- Ga2AlMn3Sc6C3 (space group C2/m): r2SCAN mean distance from Ga to its 12 nearest neighbours 3.017 Å, mean distance from Al to its 12 nearest neighbours 3.020 Å
- BiLaBa (space group I4/mmm): MACE-MPA-0 (machine-learned potential) bulk modulus 26 GPa
- RhNiKCl6 (space group P312), neutral Cl vacancy (V_Cl), supercell of 27 atoms: WC net spin moment of the cell 5 μB, largest spin moment on one atom 1.421 μB
- Co4MoTi5 (space group P4/mmm), neutral Ti vacancy (V_Ti) (site 2 of 3), 40-atom simulation cell, with respect to the elemental phases: PBEsol formation energy 2.8 eV
- CuSc2S (space group Cmcm): r²SCAN+D3(BJ)-ATM formation energy -1.3 eV/atom
- InCd2AgSe4 (space group I-42m), Zr substitutional on In (Zr_In), site fraction 1/4: revPBE0 (remark: doubtful: the moment doesn't fit the electron count, so bands are partly filled on this k-mesh) theoretical widest gap near the Fermi level 1.700 eV, theoretical gap between filled and empty levels 0.000 eV, net spin moment of the cell 0.750 μB, largest spin moment on one atom 0.471 μB
- Cu2MnMgS4 (space group I-42m): PET-OMat-S (machine-learned potential) shear modulus (Hill average) 13.98 GPa, Young's modulus (Hill average) 39.22 GPa, elastic constant C11 77.03 GPa, elastic constant C12 65.73 GPa, elastic constant C13 60.56 GPa, elastic constant C33 77.03 GPa
- LaRhNiSnSb (space group Cmme), In substituting for Sb, 1 in 6: r2SCAN density of states within about 0.4 eV of the Fermi level 0.546 states/eV per atom
- Ru2Mo4NbTi (10-10) (space group R-3m), 3.8 Å slab: HSE12s theoretical band gap 0.0 eV
- HgAg2I4 (space group P-42m), Al substitutional on Hg (Al_Hg), site fraction 1/4: LDA theoretical widest gap near the Fermi level 1.044 eV, theoretical gap between filled and empty levels 0.000 eV [lab value: HgAg2I4 (I-4): band gap = 2.45 eV (nanostructure, diffuse reflectance)]
- Hg3Eu, (0001)-oriented slab, thickness of about 8 Å, with substitution of the outermost Eu by Cd: r2SCAN magnetic moment 0.7 μB/atom
- Ca2CdAsBi (space group Cmc21): PBEsol bulk modulus 40 GPa
- SnNiLa3 (10-10) (space group P63/mmc), 6.4 Å slab: HISS theoretical band gap 0.0 eV
- Ru3Sr6O14 (space group P3): v2-sregTM (remark: not the ground state) density of states within about 0.4 eV of the Fermi level 0.265 states/eV per atom, spin polarisation near the Fermi level -75.64 %, largest spin moment on one atom 1.891 μB
- Ga4InCuO8 (space group F-43m), neutral Ga vacancy (V_Ga), supercell of 28 atoms: r²SCAN+rVV10 density of states within about 0.4 eV of the Fermi level 0.164 states/eV per atom, spin polarisation near the Fermi level -85.76 %, net spin moment of the cell 3 μB, largest spin moment on one atom 0.794 μB
- InLa2Ge (space group Amm2), neutral La vacancy (V_La) (next to 4 Ge and 3 In), 28-atom simulation cell, with respect to the elemental phases: vdW-DF-C09 (remark: doubtful: it includes the strain energy of another functional's geometry) formation energy 3.3 eV
- InAlN2 (space group Pna21), (010) surface, 10.0 Å film: PBEsol ionization potential 5.6 eV
- In4MgCa3 (110) (space group P4/mmm), 5.3 Å slab: PBEsol (remark: doubtful: the cells may differ in a second way, such as a distortion that only some of them made, so their differences needn't come from the stated change) work function 3.1 eV
- MgSiO3 perovskite, W substitutional on Mg (W_Mg), site fraction 1/8: mBEEF (remark: doubtful: it includes the strain energy of another functional's geometry) substitution energy 8.6 eV
- Pd8Pt3Mg2 (space group P-1): PBEsol elastic Debye temperature 307.1 K
- AlMg3B8 (space group P6/mmm), neutral Al antisite on the Mg site (Al_Mg) (site 1 of 2), supercell of 48 atoms: PBEsol density of states within about 0.4 eV of the Fermi level 0.173 states/eV per atom
- Ga2ZnSr (110) (space group Cmcm), 8.5 Å slab: BEEF-vdW (remark: doubtful: it includes the strain energy of another functional's geometry) surface energy 0.7 J/m2
- MgHg4STe4 (space group Imm2), (100) surface, 9.1 Å film: mBEEF (remark: doubtful: it includes the strain energy of another functional's geometry) surface energy 0.2 J/m2
- Ir2S3 (space group Pbcn): PBEsol formation energy -0.5 eV/atom [lab value: formation enthalpy = -234 kJ/mol]